{"compound": "V4CrMo5", "space_group": "Amm2", "method": "DFT-r2SCAN", "volume [Å³ per atom]": 14}
{"compound": "Ba2BeAs2", "space_group": "Cmc21", "method": "PET-MAD-S 1.6 (machine-learned potential)", "volume [Å³ per atom]": 31}
{"compound": "InCuSe2", "space_group": "R-3m", "method": "PET-MAD-S 1.6 (machine-learned potential)", "volume [Å³ per atom]": 26, "observed": "InCuSe2 (I-42d): volume = 24.30 Å³/atom (293 K, diffraction)"}
{"compound": "HfTi3N2", "space_group": "Imma", "method": "PET-MAD-S 1.6 (machine-learned potential)", "volume [Å³ per atom]": 13}
{"compound": "Ba2BiI", "space_group": "R-3m", "method": "PET-OMAD-S (machine-learned potential)", "volume [Å³ per atom]": 45}
{"compound": "TiMnSb", "space_group": "P4/nmm", "method": "DFT-PBEsol", "volume [Å³ per atom]": 17}
{"compound": "InAl3As2Sb2", "space_group": "Pm", "method": "DFT-PBEsol", "volume [Å³ per atom]": 27}
{"compound": "AgSc2AsSe2", "space_group": "I-4m2", "system": "+1% uniaxial strain along [100]", "method": "vdW-DF3-opt2", "volume [Å³ per atom]": 27}
{"compound": "Hf2TiSiC4", "space_group": "P3m1", "system": "at 8 GPa", "method": "SevenNet-l3i5 (machine-learned potential)", "remark": "doubtful: it relaxed to a cell whose proportions differ from the given one's by over 8%", "volume [Å³ per atom]": 13}
{"compound": "NaSbS", "space_group": "P2_1/m", "method": "DFT-r2SCAN", "volume [Å³ per atom]": 29}
{"compound": "Mn2FeSn", "space_group": "F-43m", "method": "PET-OMat-S (machine-learned potential)", "volume [Å³ per atom]": 14}
{"compound": "MgSiO3", "space_group": "R3c", "system": "at 4.5 GPa", "method": "rMS-RPBEl", "volume [Å³ per atom]": 8, "observed": "MgSiO3 (Pbca) at ambient pressure: volume = 10.39 Å³/atom (diffraction)"}
{"compound": "potassium fluoroselenite", "space_group": "P2_1/m", "method": "MACE-MPA-0 (machine-learned potential)", "volume [Å³ per atom]": 21}
{"compound": "Cd2Mg3S3Se2", "space_group": "Imm2", "method": "DFT-r2SCAN", "volume [Å³ per atom]": 25}
{"compound": "LiSbS", "space_group": "C2/m", "system": "pressurized to 3 GPa", "method": "HISS", "volume [Å³ per atom]": 21}
{"compound": "YbPd2Si2", "space_group": "I4/mmm", "method": "MACE-MPA-0 (machine-learned potential)", "volume [Å³ per atom]": 17}
{"compound": "CaMg2H6", "space_group": "P4/mmm", "method": "vdW-DF-C09", "volume [Å³ per atom]": 12}
{"compound": "LaRuC2", "space_group": "Cmcm", "method": "DFT-PBEsol", "volume [Å³ per atom]": 14}
{"compound": "BaSrCu2Zn2", "space_group": "P-3m1", "method": "DFT-r2SCAN", "volume [Å³ per atom]": 25}
{"compound": "CaCo2SiSn", "space_group": "I4mm", "method": "DFT-r2SCAN", "volume [Å³ per atom]": 17}
{"compound": "In4GaN5", "space_group": "R-3m", "method": "DFT-HSE06", "volume [Å³ per atom]": 12}
{"compound": "RbKAuAs", "space_group": "P2_1/m", "method": "DFT-r2SCAN", "volume [Å³ per atom]": 31}
{"compound": "Nb6V", "space_group": "C2/m", "method": "DFT-PBEsol", "volume [Å³ per atom]": 17}
{"compound": "In2BiSbS6", "space_group": "Pmn2_1", "method": "MACE-MPA-0 (machine-learned potential)", "volume [Å³ per atom]": 26}